DFT results

Compound & Symmetry & Case & Method & Remark & Atomic volume [Å^3/atom] & measured \\
\hline
In2Al3AsP4 & R3m & +0.8% biaxial strain in the (0001) plane & MACE-MPA-0 (machine-learned potential) & - & 23.7 & - \\
Ag$_3$In$_5$ & Pmmm & - & DFT-r2SCAN & - & 21.9 & - \\
MgSiO$_3$ perovskite & - & - & DFT-r2SCAN & - & 8.1 & volume 8.13 Å³/atom (diffraction) \\
CaIr$_2$In$_2$ & I4/mmm & ε_[001] = +3%, uniaxial & SevenNet-0 (machine-learned potential) & - & 22.2 & - \\
tetradymite-type Sb2SeTe2 & R-3m & -2% biaxial strain in the (11-20) plane & r2SCAN+D3(BJ) & - & 29.9 & unstrained Sb2SeTe2 (R-3m): volume 30.32 Å³/atom (302 K, diffraction) \\
Ce$_2$O$_2$Cl$_5$ & Cmmm & -0.75% (010) biaxial strain & SevenNet-l3i5 (machine-learned potential) & - & 29.2 & - \\
C$_3$I$_3$N$_3$ & R$\bar{3}$c & under an applied pressure of 4.5 GPa & rVV10 & - & 18.2 & - \\
Hf$_4$Se$_5$S$_3$ & Pm & ordered, space group Pm, 50% unlike pairs & PET-OMAD-S+D3(BJ) (machine-learned potential) & - & 22.0 & - \\
C$_{13}$H$_9$NSe & P2$_1$2$_1$2$_1$ & - & rVV10 & - & 10.5 & volume 10.91 Å³/atom (163 K, diffraction) \\
KrF$_2$ & I4/mmm & under an applied pressure of 4 GPa & r2SCAN+D4 & - & 15.5 & - \\
ScPdGa & P-62m & - & DFT-r2SCAN & - & 17.1 & - \\
TaCoPtAl5 & Pmm2 & - & EAM (force field) & doubtful: it relaxed to a cell whose proportions differ from the given one's by over 8% & 15.5 & - \\
SiSn & P6$_3$mc & - & MS2 & - & 27.1 & - \\
HfMnRhNi & F$\bar{4}$3m & - & WC & - & 14.5 & - \\
CoPt$_3$GeSi$_3$ & Pm & - & MACE-MPA-0 (machine-learned potential) & - & 14.8 & - \\
CoNi$_5$In$_2$ & I4/mmm & - & DFT-PBEsol & - & 12.5 & - \\
Sn3Zr2SSe9 & P3m1 & - & rev-vdW-DF2 & - & 25.5 & - \\
Ge8Ir6MoW & R3, no. 146 & under 8 GPa pressure & DFT-PBEsol & - & 14.4 & - \\
Nb$_2$CSTe & P3m1 & - & DFT (LDA) & - & 17.0 & - \\
BaPt$_2$Sb$_2$ & I4/mmm & - & DFT (LDA) & - & 24.3 & - \\
MgNbNi$_2$ & Fm$\bar{3}$m & - & DFT-PBEsol & - & 13.7 & - \\
Pt$_3$Au & Pm$\bar{3}$m & - & EAM (force field) & - & 15.5 & - \\
Co$_4$NiAl$_3$ & P4mm & - & DFT-PBEsol & - & 11.6 & - \\
Lu$_2$Ge$_2$Te$_7$ & C2/m & - & DFT-PBEsol & - & 34.4 & - \\
Ba$_3$Ge$_2$Si$_2$ & Immm & +0.75% (001) biaxial strain & DFT-PBEsol & - & 28.8 & - \\
ZrRuSi$_4$C$_6$ & Pmm2 & - & MACE-MPA-0 (machine-learned potential) & - & 11.5 & - \\
Cd$_3$Mg$_3$S$_2$Se$_4$ & P3m1 & ε_[11$\bar{2}$0] = -1%, uniaxial & DFT-PBEsol & - & 25.9 & - \\
Cs3In3Sb2 & R-3m & - & DFT-r2SCAN & - & 39.1 & - \\
Hf3Pd2Al3 & P-62m & - & r2SCAN+SOC & - & 18.2 & - \\
Pd2Co3Ni2 & R3m & -2% biaxial strain in the (11-20) plane & MACE-MPA-0 (machine-learned potential) & - & 12.2 & - \\
DyZnSi & P$\bar{6}$m2 & - & DFT-r2SCAN & - & 19.8 & - \\
CsZnP & P$\bar{6}$m2 & - & DFT (LDA) & - & 26.1 & - \\